Relaxed structures from a DFT study of Ru on Ba's site in BaTiO3 (R3m)

They can include metastable forms and reference structures, such as a clean host or a free molecule. Learned potentials proposed many of the starting structures, and made any amorphous part.

A periodic cell (11 Ba, 36 O, 1 Ru and 12 Ti atoms, charge +1, net moment 1 μB), relaxed in DD-RSH-CAM with forces of up to 0.20 eV/Å left:
60
Lattice="-5.6797 6.5584 -4.6628 2.8399 8.198 4.6628 5.6797 6.5584 -4.6628" pbc="T T T"
Ba 0.045 9.831 -6.965
O -2.854 9.802 -6.85
O 2.897 9.751 -6.856
O -1.446 12.286 -6.895
O 1.365 12.298 -6.855
O -0.027 14.738 -6.853
Ti -0.033 13.108 -6.034
Ti -2.678 8.281 -5.873
Ba 2.842 11.501 -4.682
Ba 0.04 16.406 -4.667
O -1.557 8.946 -4.572
O 1.329 9.012 -4.563
O -0.042 11.387 -4.566
O 4.236 13.941 -4.559
O 2.863 16.359 -4.557
O 2.783 6.488 -4.523
O 4.119 9.069 -4.471
O 1.484 13.973 -4.546
Ti 5.541 9.725 -3.64
Ti 2.859 14.733 -3.635
Ti 0.124 9.912 -3.5
Ba 0.001 3.349 -2.382
Ba -2.897 8.203 -2.367
Ba 0.054 13.109 -2.37
O -1.431 5.826 -2.265
Ba 2.8 8.18 -2.32
O 1.39 10.64 -2.31
Ba 5.756 13.114 -2.304
O -1.381 15.595 -2.339
O 1.333 5.783 -2.181
O -0.029 8.175 -2.207
O -1.446 10.74 -2.206
O 4.222 10.662 -2.206
O -4.117 10.754 -2.209
O 2.862 13.067 -2.234
O 1.427 15.598 -2.199
O 4.435 15.57 -2.22
O -2.702 13.304 -1.966
Ti -0.064 6.581 -1.302
Ti -2.783 11.47 -1.186
Ti 2.982 11.536 -1.219
Ti 5.725 16.392 -1.207
Ru -2.335 15.045 -0.817
O -0.381 14.662 -0.051
O 1.117 2.18 -0.038
Ba 2.821 4.915 0.006
Ba 0.011 9.846 -0.01
Ba 2.896 14.752 -0.006
O -0.016 4.753 0.117
O 4.197 7.36 0.088
O 2.79 9.798 0.091
O 4.218 12.267 0.05
O 7.022 12.274 0.136
O 1.297 12.401 0.095
O 1.444 7.385 0.199
O -1.401 12.178 0.202
Ti 2.859 8.2 1.012
Ti -0.111 13.103 1.028
Ti 5.813 13.175 1.08
O 1.645 9.04 2.705

A periodic cell (11 Ba, 36 O, 1 Ru and 12 Ti atoms), relaxed in DD-RSH-CAM with forces of up to 0.22 eV/Å left:
60
Lattice="-5.6797 6.5584 -4.6628 2.8399 8.198 4.6628 5.6797 6.5584 -4.6628" pbc="T T T"
Ba 0.038 9.831 -6.979
O -1.444 12.296 -6.887
O -0.032 14.751 -6.868
O 2.883 9.742 -6.841
O -2.822 9.815 -6.835
O 1.364 12.296 -6.849
Ti -0.058 13.111 -6.044
Ba 2.818 11.483 -4.683
Ba 0.031 16.405 -4.683
O -0.052 11.39 -4.555
O 2.781 6.502 -4.529
O -1.52 8.975 -4.537
O 1.292 9.021 -4.53
O 4.112 9.077 -4.477
O 4.239 13.927 -4.548
O 1.486 13.971 -4.531
O 2.864 16.339 -4.539
O 1.359 18.83 -4.537
Ti 5.555 9.714 -3.655
Ti 0.033 9.87 -3.552
Ti 2.862 14.745 -3.627
Ba -2.912 8.209 -2.365
Ba 0.045 13.12 -2.371
O -1.296 15.638 -2.411
O -1.436 5.821 -2.253
Ba 2.783 8.171 -2.317
O 1.428 10.666 -2.256
Ba 5.743 13.098 -2.32
O 1.325 5.784 -2.17
O -0.04 8.173 -2.186
O -1.442 10.73 -2.2
O 4.217 10.663 -2.199
O -4.119 10.751 -2.209
O 2.862 13.062 -2.21
O 1.445 15.609 -2.176
O 4.419 15.561 -2.215
O -2.696 13.258 -2.013
Ti -0.077 6.567 -1.286
Ti 2.902 11.483 -1.274
Ti -2.782 11.515 -1.212
Ti 5.763 16.363 -1.225
Ti 0.116 16.457 -1.243
Ru -2.313 15.056 -0.826
O 1.16 2.256 -0.017
Ba 2.8 4.923 0.004
Ba 0.018 9.838 -0.003
O -0.306 14.665 -0.019
Ba 2.882 14.738 -0.008
O -0.033 4.776 0.119
O 4.209 7.355 0.075
O 2.797 9.803 0.095
O 4.268 12.291 0.104
O 1.31 12.392 0.118
O 1.467 7.396 0.214
O -1.388 12.162 0.189
Ti 2.891 8.21 1.049
Ti -0.112 13.116 1.022
Ti 5.773 13.146 1.033
Ba 2.847 11.522 2.279
O 1.61 9.047 2.656

A periodic cell (11 Ba, 36 O, 1 Ru and 12 Ti atoms, charge -1, net moment 1 μB), relaxed in DD-RSH-CAM with forces of up to 0.13 eV/Å left:
60
Lattice="-5.6797 6.5584 -4.6628 2.8399 8.198 4.6628 5.6797 6.5584 -4.6628" pbc="T T T"
Ba 0.045 9.858 -6.962
O 2.802 9.866 -6.97
O 1.241 12.28 -6.975
Ti 3.048 8.119 -5.766
Ti -2.734 8.263 -5.826
Ti 0.064 13.064 -5.713
O -1.524 9.002 -4.655
O 4.146 9.036 -4.667
O 1.294 13.875 -4.681
O 2.771 6.535 -4.626
O -3 6.579 -4.614
Ba 0.01 6.566 -4.589
O 1.323 9.068 -4.572
Ba -2.807 11.447 -4.603
O -0.055 11.492 -4.637
Ba 2.887 11.475 -4.626
Ba 0.071 16.396 -4.643
O 4.187 13.945 -4.506
O 2.808 16.321 -4.483
Ru -4.664 7.317 -3.691
Ti 3.037 4.972 -3.535
Ti 5.788 9.653 -3.486
Ti -2.741 4.891 -3.42
Ti 0.146 9.82 -3.423
Ti 2.991 14.832 -3.383
O 6.985 10.507 -2.414
O 1.316 5.749 -2.288
O 4.112 5.655 -2.302
O -1.537 5.76 -2.317
O 5.496 8.133 -2.287
Ba 2.838 8.164 -2.287
O -0.009 8.268 -2.324
O 1.352 10.666 -2.317
O 4.174 10.657 -2.271
O -2.874 13.073 -2.305
Ba 5.757 13.086 -2.318
Ba 0.035 13.155 -2.257
O 0.002 17.965 -2.324
O -1.503 10.734 -2.216
O 2.802 13.069 -2.24
O 1.379 15.543 -2.211
O 4.216 15.543 -2.249
Ba -2.592 8.343 -2.055
Ti 2.99 11.508 -1.192
Ti 0.135 6.45 -1.081
Ti -2.695 11.699 -1.115
O 1.312 2.455 -0.178
O -0.042 4.932 -0.037
O 1.325 7.32 -0.009
O 2.784 9.781 0.046
Ba 0.057 9.859 0.04
O 4.193 12.242 -0.012
O -1.453 12.254 0.027
O 7.038 12.256 0.025
O 4.162 7.354 0.054
O 1.324 12.362 0.097
Ti 2.99 8.255 1.197
O 4.251 8.985 2.211
Ba 2.891 11.457 2.32
O 1.338 9.05 2.36

A periodic cell (11 Ba, 36 O, 1 Ru and 12 Ti atoms, charge -2), relaxed in DD-RSH-CAM with forces of up to 0.16 eV/Å left:
60
Lattice="-5.6797 6.5584 -4.6628 2.8399 8.198 4.6628 5.6797 6.5584 -4.6628" pbc="T T T"
Ba 0.029 9.849 -6.959
O 1.297 12.191 -6.968
O 2.804 9.783 -6.931
Ti 0.086 13.147 -5.871
Ti -2.761 8.242 -5.819
Ti 3.042 8.208 -5.824
O 4.154 9.05 -4.666
O 1.296 13.882 -4.716
O 2.772 6.519 -4.606
Ba 0.018 6.578 -4.592
O -1.521 8.964 -4.641
O 1.337 9.043 -4.571
Ba -2.792 11.45 -4.61
O -0.043 11.422 -4.607
Ba 2.892 11.493 -4.645
Ba 0.056 16.408 -4.625
O 4.188 13.94 -4.497
O 2.801 16.328 -4.476
Ti 3.028 5.021 -3.552
Ru -4.553 7.305 -3.551
Ti -2.77 4.971 -3.489
Ti 5.794 9.653 -3.462
Ti 0.143 9.869 -3.486
Ti 2.972 14.827 -3.391
O 6.987 10.547 -2.371
Ba 0.049 3.273 -2.326
O -1.533 5.738 -2.332
O 1.343 5.74 -2.283
O 4.13 5.656 -2.285
O 0.009 8.216 -2.295
Ba 2.813 8.191 -2.303
O 5.414 8.173 -2.275
O 1.352 10.651 -2.318
O 4.163 10.681 -2.263
Ba 0.023 13.141 -2.312
Ba 5.745 13.103 -2.317
O -0.008 17.938 -2.277
O -1.502 10.743 -2.222
O 2.78 13.069 -2.242
O 1.368 15.534 -2.222
O 4.196 15.528 -2.247
Ba -2.574 8.366 -2.058
Ti 2.969 11.518 -1.182
Ti 0.147 6.483 -1.105
Ti -2.713 11.691 -1.125
O 1.321 2.433 -0.101
O -0.026 4.942 -0.039
O 1.338 7.322 0
O 2.786 9.791 0.049
Ba 0.052 9.868 0.032
O -1.467 12.23 0.029
O 4.184 12.252 0
O 7.026 12.257 0.037
O -0.11 14.679 0.003
O 4.154 7.362 0.065
O 1.322 12.329 0.093
Ti 2.985 8.256 1.19
O 4.241 8.989 2.23
O 1.337 9.045 2.347
O 2.794 6.518 2.36

A periodic cell (11 Ba, 36 O, 1 Ru and 12 Ti atoms, charge -3, net moment 1 μB), relaxed in DD-RSH-CAM with forces of up to 0.16 eV/Å left:
60
Lattice="-5.6797 6.5584 -4.6628 2.8399 8.198 4.6628 5.6797 6.5584 -4.6628" pbc="T T T"
Ba 0.042 9.851 -6.953
O 1.274 12.265 -6.981
O 1.389 17.12 -7.004
O 2.812 9.85 -6.942
Ti -2.773 8.23 -5.809
Ti 0.072 13.117 -5.795
Ti 3.012 8.189 -5.74
O -1.527 8.955 -4.691
O 4.168 9.053 -4.652
O -0.019 11.46 -4.67
O 1.3 13.881 -4.697
Ba 0.009 6.587 -4.588
O 2.767 6.559 -4.61
O 1.371 9.042 -4.614
Ba -2.79 11.438 -4.61
Ba 2.894 11.489 -4.632
Ba 0.046 16.38 -4.602
O 4.199 13.937 -4.497
O 2.806 16.313 -4.484
Ru -4.56 7.384 -3.585
Ti -2.793 4.909 -3.485
Ti 3.012 4.989 -3.515
Ti 5.82 9.63 -3.447
Ti 0.127 9.897 -3.411
Ti 2.966 14.793 -3.362
O -1.326 10.665 -2.377
O 1.405 10.665 -2.352
O 1.338 5.736 -2.282
O 4.115 5.662 -2.262
O -1.519 5.761 -2.313
O 0.039 8.225 -2.324
Ba 2.827 8.187 -2.282
O 4.219 10.696 -2.258
Ba 0.005 13.118 -2.26
O 2.783 13.102 -2.258
Ba 5.751 13.103 -2.303
O 4.194 15.534 -2.257
O -0.023 17.961 -2.311
O 5.444 8.169 -2.245
O 1.355 15.531 -2.246
Ba -2.549 8.354 -2.055
Ti 0.133 6.461 -1.107
Ti 3.001 11.464 -1.14
Ti -2.772 11.56 -1.071
O 1.338 2.483 -0.145
O -0.005 4.954 -0.031
O 1.34 7.353 -0.021
O 4.169 7.372 0.042
O 2.78 9.897 -0.02
O 4.196 12.288 0.001
O -0.124 14.712 -0.004
Ba 0.061 9.851 0.052
O -1.405 12.2 0.052
O 6.985 12.291 0.064
O 1.325 12.361 0.097
Ti 2.958 8.134 1.273
O 2.797 6.589 2.243
O 4.225 8.991 2.215
Ba 2.865 11.447 2.332
O 1.313 9.064 2.353

A periodic cell (11 Ba, 36 O, 1 Ru and 12 Ti atoms, net moment 2 μB), relaxed in DD-RSH-CAM:
60
Lattice="-5.6797 6.5584 -4.6628 2.8399 8.198 4.6628 5.6797 6.5584 -4.6628" pbc="T T T"
O 1.307 12.284 -6.951
O -2.842 9.753 -6.86
O 2.841 9.848 -6.923
O 1.496 17.256 -6.862
O -1.47 12.274 -6.835
Ti -0.156 13.033 -5.88
Ba -0.008 6.559 -4.655
Ba 2.804 11.503 -4.706
Ba 0.027 16.401 -4.697
O -2.962 6.518 -4.557
O 2.806 6.549 -4.581
O 4.215 9.117 -4.578
O -0.019 11.491 -4.597
O -1.432 13.936 -4.617
O 1.384 18.852 -4.569
O -1.38 9.058 -4.504
O 1.348 9.091 -4.533
O 4.235 13.946 -4.521
O 1.474 13.955 -4.543
O 2.845 16.313 -4.486
Ru -4.79 7.068 -3.788
Ti -0.014 9.839 -3.605
Ti 5.544 9.839 -3.606
Ti 2.828 14.734 -3.575
Ba 2.8 8.191 -2.361
O 5.61 8.126 -2.301
O 4.253 10.66 -2.255
O -2.818 13.083 -2.294
Ba -0.017 13.12 -2.327
Ba 5.709 13.126 -2.346
O -1.353 15.584 -2.342
Ba 2.823 17.99 -2.35
O -1.379 5.793 -2.205
O 1.365 5.772 -2.211
O 0.018 8.181 -2.207
Ba -2.68 8.337 -2.178
O -1.435 10.724 -2.207
O 1.485 10.708 -2.218
O 2.864 13.066 -2.195
O 1.388 15.557 -2.179
O 4.328 15.607 -2.182
Ti 0.005 6.541 -1.277
Ti 2.845 11.479 -1.279
Ti -2.837 11.599 -1.283
Ti -0.058 16.343 -1.32
Ti 5.75 16.326 -1.271
Ba 2.79 4.866 0.013
Ba 0.004 9.816 -0.007
O 1.314 2.37 0.085
O 0.009 4.848 0.105
O 1.484 7.399 0.119
O 2.854 9.789 0.087
O -1.361 12.231 0.101
O 1.381 12.334 0.107
O 4.326 12.323 0.11
Ti 5.743 13.151 0.994
Ti 2.849 8.205 1.065
Ti -0.047 12.981 1.082
Ba 2.859 11.461 2.304
O 1.372 9.076 2.369

A periodic cell (12 Ba, 36 O and 12 Ti atoms), relaxed in DD-RSH-CAM with forces of up to 0.13 eV/Å left:
60
Lattice="-5.6797 6.5584 -4.6628 2.8399 8.198 4.6628 5.6797 6.5584 -4.6628" pbc="T T T"
Ba 0.041 9.86 -6.95
O -2.861 9.785 -6.884
O -1.45 12.273 -6.932
O 0.003 14.702 -6.851
O 1.461 17.22 -6.85
O 2.845 9.786 -6.843
O 1.377 12.323 -6.844
Ti -2.721 8.262 -5.848
Ti 0.125 13.182 -5.832
Ba -5.628 6.569 -4.656
Ba 0.023 6.578 -4.624
O -1.488 8.976 -4.628
Ba -2.804 11.492 -4.634
Ba 2.899 11.497 -4.626
O 1.411 13.928 -4.574
Ba 0.033 16.423 -4.615
O -2.843 6.492 -4.528
O 2.834 6.51 -4.531
O 1.371 9.033 -4.542
O 4.293 9.033 -4.527
O -0.018 11.429 -4.548
O 4.201 13.969 -4.513
O 2.838 16.338 -4.512
O 1.379 18.876 -4.528
Ti 5.699 9.839 -3.586
Ti 2.988 4.998 -3.49
Ti 0.141 9.913 -3.489
Ti 2.904 14.788 -3.542
Ba 0.035 3.277 -2.317
Ba -2.787 8.199 -2.329
Ba 2.879 8.222 -2.29
O 1.36 10.624 -2.292
Ba 0.025 13.137 -2.299
Ba 5.735 13.132 -2.32
O -1.37 5.75 -2.183
O 1.391 5.748 -2.217
O -0.003 8.146 -2.213
O -1.467 10.662 -2.202
O 4.216 10.679 -2.202
O -2.837 13.045 -2.19
O 2.826 13.068 -2.203
O 1.37 15.581 -2.222
O 4.269 15.582 -2.217
Ti -2.824 11.466 -1.257
Ti 0.07 6.569 -1.243
Ti 2.989 11.563 -1.152
Ti 5.704 16.402 -1.241
Ba 0.046 9.83 0.01
O 4.214 12.271 0.049
O 1.365 2.472 0.129
O 0.013 4.863 0.139
O 1.429 7.372 0.105
O 4.219 7.388 0.11
O 2.829 9.785 0.106
O 1.382 12.298 0.127
O -1.369 12.301 0.152
Ti 2.934 8.237 1.111
Ti 0.034 13.106 1.079
O 4.212 8.984 2.392
O 1.354 9.043 2.472

A periodic cell (11 Ba, 36 O, 1 Ru and 12 Ti atoms, charge +1, net moment 1 μB), relaxed in HSE06 with forces of up to 0.17 eV/Å left:
60
Lattice="-5.6797 6.5584 -4.6628 2.8399 8.198 4.6628 5.6797 6.5584 -4.6628" pbc="T T T"
Ba -0.037 9.833 -6.979
O -2.9 9.784 -6.851
O 1.449 12.274 -6.881
O 1.486 17.3 -6.854
O 2.844 9.787 -6.846
O -1.379 12.284 -6.833
O 0.032 14.723 -6.84
Ti 0.03 13.105 -6.013
Ti 2.673 8.278 -5.861
O 4.526 8.75 -4.701
Ba 2.861 11.497 -4.65
O 1.472 13.947 -4.555
O 2.85 16.38 -4.567
O -2.796 6.507 -4.53
O -1.345 9.035 -4.541
O 1.498 8.964 -4.547
O -4.154 9.093 -4.453
O 0.046 11.388 -4.542
O -1.437 13.934 -4.48
O 4.225 13.973 -4.531
O 1.418 18.73 -4.474
Ti 5.732 9.776 -3.619
Ti 2.833 14.72 -3.617
Ti -0.065 9.89 -3.535
Ba 2.907 8.19 -2.365
Ba 5.632 13.064 -2.364
O 1.421 5.831 -2.296
Ba -2.831 8.188 -2.319
O 4.216 10.627 -2.299
O -1.455 10.749 -2.257
Ba -0.05 13.153 -2.29
O -1.35 5.776 -2.209
O 0.007 8.195 -2.208
O 1.445 10.664 -2.232
O 2.824 13.087 -2.243
O 1.242 15.6 -2.212
O 4.249 15.596 -2.182
Ti 0.04 6.576 -1.32
Ti 2.761 11.486 -1.273
Ti -2.879 11.475 -1.163
Ti -0.069 16.412 -1.193
Ba 2.832 4.92 -0.017
Ba 5.665 9.832 -0.026
Ba -0.012 9.855 0.002
Ba 2.779 14.728 -0.015
O 6.056 14.662 -0.036
O 0.009 4.797 0.084
O 1.472 7.354 0.102
O 2.88 9.784 0.094
O -1.343 12.266 0.127
O 1.453 12.275 0.059
O 4.384 12.381 0.086
Ti 2.831 8.189 1.013
Ti 5.782 13.085 1.036
Ti -0.106 13.171 1.067
O 1.362 9.034 2.327
Ba 2.835 11.543 2.277
O 2.717 6.739 2.718
O 4.03 9.043 2.706
Ru 2.324 8.494 3.847

A periodic cell (11 Ba, 36 O, 1 Ru and 12 Ti atoms, charge +1, net moment 1 μB), relaxed in DD-RSH-CAM with forces of up to 0.14 eV/Å left:
60
Lattice="-5.6797 6.5584 -4.6628 2.8399 8.198 4.6628 5.6797 6.5584 -4.6628" pbc="T T T"
Ba -0.033 9.833 -6.965
O -2.895 9.779 -6.855
O 1.438 12.29 -6.882
O 0.038 14.74 -6.855
O 2.832 9.776 -6.841
O -1.363 12.291 -6.837
O 1.504 17.294 -6.839
Ti 0.059 13.1 -6.03
Ti 2.67 8.27 -5.87
O 4.556 8.725 -4.703
Ba 2.864 11.493 -4.68
O 1.524 8.953 -4.556
O 1.472 13.945 -4.56
O -2.807 6.526 -4.54
O -1.338 9.036 -4.543
O -4.132 9.084 -4.461
O 0.047 11.399 -4.549
O -1.466 13.969 -4.47
O 4.224 13.965 -4.528
O 2.857 16.356 -4.548
O 1.428 18.717 -4.482
Ti 5.78 9.716 -3.64
Ti 2.834 14.72 -3.62
Ti -0.093 9.921 -3.52
Ba 2.906 8.168 -2.379
Ba 5.634 13.055 -2.371
O 1.43 5.829 -2.282
Ba -2.809 8.192 -2.311
O -1.432 10.735 -2.273
Ba -0.052 13.155 -2.314
O -1.338 5.794 -2.191
O 0.012 8.194 -2.206
O 1.43 10.674 -2.231
O 4.15 10.66 -2.242
O 2.81 13.081 -2.234
O 1.232 15.6 -2.213
O 4.25 15.585 -2.181
Ti 0.049 6.603 -1.321
Ti 2.783 11.461 -1.31
Ti -0.065 16.401 -1.2
Ti -2.898 11.513 -1.143
Ba 2.838 4.934 -0.021
Ba 5.673 9.827 -0.025
Ba -0.023 9.869 0.008
O 6.072 14.643 -0.03
Ba 2.784 14.734 -0.01
O 0.006 4.748 0.117
O 1.457 7.365 0.099
O 2.846 9.805 0.096
O -1.369 12.269 0.115
O 1.379 12.321 0.112
O 4.395 12.395 0.106
Ti 2.812 8.215 1.006
Ti 5.781 13.087 1.044
Ti -0.076 13.159 1.018
O 1.362 9.021 2.339
Ba 2.827 11.554 2.268
O 2.712 6.722 2.714
O 4.024 9.043 2.699
Ru 2.33 8.479 3.845

A periodic cell (11 Ba, 36 O, 1 Ru and 12 Ti atoms, charge +5, atomic moments summing to 0.9 μB), relaxed in r2SCAN with forces of up to 0.17 eV/Å left:
60
Lattice="-5.6797 6.5584 -4.6628 2.8399 8.198 4.6628 5.6797 6.5584 -4.6628" pbc="T T T"
Ba 0.086 9.892 -6.968
O -2.91 9.778 -6.865
O -1.414 12.299 -6.895
O 1.457 12.331 -6.899
O 0.065 14.802 -6.922
Ti 0.043 13.143 -6.033
O -3.155 6.662 -4.66
O 2.81 6.544 -4.623
Ba 0.085 6.604 -4.624
O -1.522 8.975 -4.579
O 1.392 9.06 -4.576
O 4.297 9.096 -4.591
O 0.015 11.435 -4.6
Ba -2.763 11.526 -4.641
Ba 2.856 11.505 -4.634
O 4.291 13.948 -4.584
O 1.532 14.004 -4.59
Ba 0.013 16.389 -4.642
O 2.908 16.46 -4.601
O 5.362 6.825 -4.348
Ti 2.945 14.689 -3.559
Ti 0.166 9.903 -3.511
Ti 5.438 9.955 -3.378
Ti -2.701 4.89 -3.294
Ba 0.17 13.049 -2.499
Ba 2.872 8.201 -2.358
Ba 0.032 3.307 -2.26
O -2.834 3.352 -2.349
O -1.407 5.766 -2.317
Ba -2.792 8.187 -2.273
O -4.205 10.656 -2.301
O 1.434 10.669 -2.278
O 4.248 10.702 -2.254
O 2.891 13.133 -2.262
Ba 5.721 13.141 -2.299
O 1.468 15.588 -2.285
O 1.411 5.776 -2.245
O 0.017 8.173 -2.224
O -1.457 10.783 -2.21
O 4.336 15.633 -2.248
O -2.763 13.336 -2.037
O -1.508 15.531 -2.003
Ti 0.3 16.446 -1.264
Ti 0.128 6.61 -1.22
Ti -2.886 11.289 -1.177
Ti 5.774 16.254 -1.182
Ti 2.842 11.636 -1.067
Ru -2.022 14.32 -0.633
Ba 0.022 9.867 0.005
O 1.383 12.384 0.021
O -1.5 12.641 -0.003
O 0.104 4.813 0.093
O 1.446 7.393 0.087
O 4.221 7.457 0.141
O 2.859 9.88 0.089
O 4.234 12.316 0.053
O 7.029 12.267 0.09
Ti 2.799 8.287 1.002
Ti 5.811 13.171 1.096
O 1.396 9.093 2.359

A periodic cell (11 Ba, 36 O, 1 Ru and 12 Ti atoms, charge +5, atomic moments summing to 0.9 μB), relaxed in r2SCAN with forces of up to 0.13 eV/Å left:
60
Lattice="-5.6797 6.5584 -4.6628 2.8399 8.198 4.6628 5.6797 6.5584 -4.6628" pbc="T T T"
O -0.07 12.724 -8.991
Ba -0.03 9.879 -6.985
O 1.43 12.291 -6.933
O -0.049 14.724 -6.868
Ti 2.666 8.426 -5.958
Ti -0.036 13.127 -6.007
Ti -2.65 8.141 -5.748
O 4.339 8.716 -4.655
O -2.811 6.56 -4.619
Ba -0.003 6.579 -4.645
O 1.542 8.93 -4.616
O -1.496 9.005 -4.636
O -0.014 11.393 -4.608
Ba 2.807 11.534 -4.635
O 1.423 13.936 -4.592
O 4.235 13.937 -4.624
O 2.818 16.36 -4.554
Ti -2.981 5.039 -3.566
Ti 2.804 14.746 -3.646
Ti -0.066 9.995 -3.402
Ti 2.799 4.692 -3.299
Ti 5.639 10.011 -3.302
Ba -0.077 3.487 -2.446
O -2.84 3.322 -2.321
O 4.19 5.717 -2.258
O -1.415 5.785 -2.287
O 1.45 5.774 -2.338
Ba -2.883 8.231 -2.29
O -0.003 8.165 -2.275
Ba 2.815 8.22 -2.287
O -1.403 10.631 -2.309
O 4.225 10.63 -2.292
O 7.052 10.615 -2.287
O 1.405 10.669 -2.279
O -2.895 13.029 -2.274
Ba -0.055 13.138 -2.339
O 2.827 13.087 -2.255
Ba 5.64 13.121 -2.311
O 1.336 15.588 -2.269
O 2.721 3.215 -2.243
O 4.362 15.549 -2.226
Ti -0.078 6.633 -1.263
Ti 2.708 11.598 -1.186
Ti -2.9 11.686 -1.062
Ru -0.038 0.941 -0.616
O 1.176 2.212 0.006
Ba 5.637 9.814 0.025
Ba -0.048 9.862 -0.018
O -1.408 12.279 0.038
O 1.405 12.322 0.007
O -0.029 4.785 0.066
Ba 2.794 4.937 0.07
O 1.378 7.392 0.086
O 4.199 7.382 0.096
O 7.034 12.274 0.068
O 4.323 12.413 0.066
O 2.808 9.8 0.155
Ti 2.788 8.136 0.997
O 4.01 8.977 2.632
O 1.5 8.95 2.679
